We ran r2SCAN on the (100) surface of Fe5Ni2 (C2/m) (12.2 Å film) and found that its work function is 4.55 eV.

We ran PET-OMat-S (machine-learned potential) on SnAgLiSb₂ (#115) and found that its volume is 28.4 Å³/atom.

When CdMg₃O₄ (#221) is calculated with PBE, the formation energy is -2.14 eV/atom.

When a sheet of SnHfO3 (R-3) (1 layer) is calculated with LDA, the hole mass (harmonic mean over directions) is 1.401 m_e.

We ran LDA on Sb replacing Mo (Sb_{Mo}) in MoWS₄ (#187) (biaxial ε_∥ = +2.25% on (0001), 25% Sb) (remark: doubtful) and found that its net spin moment of the cell is 0.001 μB and its largest spin moment on one atom is 0.000 μB.

We ran PBE on a (100) slab of PbSi₂Ge₃ (#119) (4.1 Å thick film) and found that its work function is 4.28 eV.

When a neutral W-site vacancy (V_{W}) (next to 2 Ge and 8 Si) in W₃Ge₂Si₄ (#42) (periodic cell with 27 atoms) is calculated with PBE, the density of states within about 0.4 eV of the Fermi level is 0.188 states/eV per atom.

When a (001) slab of B20 CrSi (4.5 Å thick film) is calculated with WC (remark: doubtful: it includes the strain energy of another functional's geometry), the surface energy is 2.20 J/m2.

We ran revPBE on the (100) surface of AgAuSn (I4mm) (9.2 Å film) (remark: doubtful: it includes the strain energy of another functional's geometry) and found that its surface energy is 0.64 J/m2.

When a neutral Al-on-Ga antisite (site 1 of 6) in InGa6AlN8 (Cm) (32-atom cell) is calculated with PBE, the mean outward shift of the defect site's first shell of neighbours is -0.052 Å and the largest shift of a host atom is 0.063 Å.

We ran PBEsol0 on LiNaGe₄N₆ (#8) (remark: doubtful: it includes the strain energy of another functional's geometry) and found that its energy of mixing from LiGe2N3 and NaGe2N3 in the Cmc21 structure is 11.12 meV/atom.

We ran rev-vdW-DF2 on a two-dimensional structure of Bi₂SbGaTe₆ (#8) (layer number N = 1) (remark: doubtful) and found that its ionization energy is 5.32 eV.

When the neutral Li interstitial (Liᵢ) in ZnGaInO₄ (#160) (periodic cell with 28 atoms) is calculated with PBEsol, the largest shift of a host atom is 0.112 Å.

When a (100) slab of TiSrBaO₄ (#107) (5.9 Å thick film) is calculated with PBEsol, the surface energy is 1.08 J/m2.

We ran HSE06 on a (112̄0) slab of ScLiTe₂ (#160) (9.2 Å thick film) and found that its electron affinity is 3.62 eV.

When a (112̄0) slab of GaInLi₃ (#160) (4.5 Å thick film) is calculated with PBE, the work function is 3.12 eV.

When hawleyite (CdS) is calculated with PBEsol, the computed band gap is 1.01 eV. Experimentally, it has a band gap of 2.42 eV (sphalerite, 298 K).

We ran BLYP on SnCd₄SiO₈ (#216) and found that its formation energy is -1.48 eV/atom.

When Cl replacing O (Cl_{O}) in MnO (#166) (1/14 substitution) is calculated with LAK (remark: doubtful: it includes the strain energy of another functional's geometry), the substitution energy is 4.68 eV.

When Ni₆PdCoGe₄Si₄ (#8) is calculated with LDA (remark: doubtful: it includes the strain energy of another functional's geometry), the formation energy is -0.46 eV/atom.

When TiTaS2Te2 (C2/m) is calculated with MACE-MPA-0 (machine-learned potential) (remark: doubtful: it includes the strain energy of another functional's geometry), the formation energy is -0.80 eV/atom.

We ran PBE on CuLaNCl (#160) and found that its volume is 23.5 Å³/atom.

We ran r2SCAN+rVV10 on a two-dimensional structure of 1T-SnSe₂ (layer number N = 1) and found that its electron affinity is 5.28 eV. Experimentally, SnSe2 (P-3m1) has an electron affinity of 5.18 eV (n-type).

We ran r2SCAN on the (110) surface of chalcopyrite AgGaS2 (I-42d) (6.0 Å film) and found that its computed band gap is 2.36 eV. As measured, bulk AgGaS2 (I-42d) has a band gap of 2.67 eV (powder, UV-visible diffuse reflectance).

When Ca replacing Y (Ca_{Y}) (site 1 of 2) in NbTaY₂O₈ (#5) (1/4 substitution) is calculated with r2SCAN, the net spin moment of the cell is 0.945 μB and the largest spin moment on one atom is 0.096 μB.

We ran LDA on a (100) slab of GeSiO₄ (#31) (5.5 Å thick film) and found that its surface energy is 1.52 J/m2.

When S replacing As (S_{As}) (site 3 of 3) in Al₂AsSb (#1) (1/6 substitution) is calculated with PBE (remark: doubtful), the net spin moment of the cell is 0.264 μB and the largest spin moment on one atom is 0.020 μB.

We ran LDA on wurtzite ZnS (#186) (remark: doubtful: it includes the strain energy of another functional's geometry) and found that its formation energy is -0.88 eV/atom. Measurements on ZnS (β, F-43m) find a formation enthalpy of -203 kJ/mol.

We ran HSE06 on a two-dimensional structure of CuI (#156) (layer number N = 1) and found that its computed band gap is 3.31 eV. Experiment gives bulk CuI (F-43m) a band gap of 2.95 eV (298 K).

When a (0001) slab of hexagonal Lu₂O₃ (11.5 Å thick film) is calculated with r2SCAN, the computed band gap is 4.52 eV. Measurements on bulk Lu2O3 (cubic, Ia-3) find a band gap of 5.8 eV.

When Ge replacing P (Ge_{P}) (next to 1 Al and 3 In) in CuPt-ordered AlInP₂ (biaxially strained by -2.4% in the (0001) plane ({111} in cubic notation), 25% replaced by germanium) is calculated with HSE06 (remark: doubtful), the net spin moment of the cell is 0.000 μB and the largest spin moment on one atom is 0.000 μB.

When a (101̄0) slab of BiMn (#194) (3.7 Å thick film) is calculated with PBEsol, the density of states within about 0.2 eV of the Fermi level is 0.501 states/eV per atom and the largest spin moment on one atom is 3.421 μB.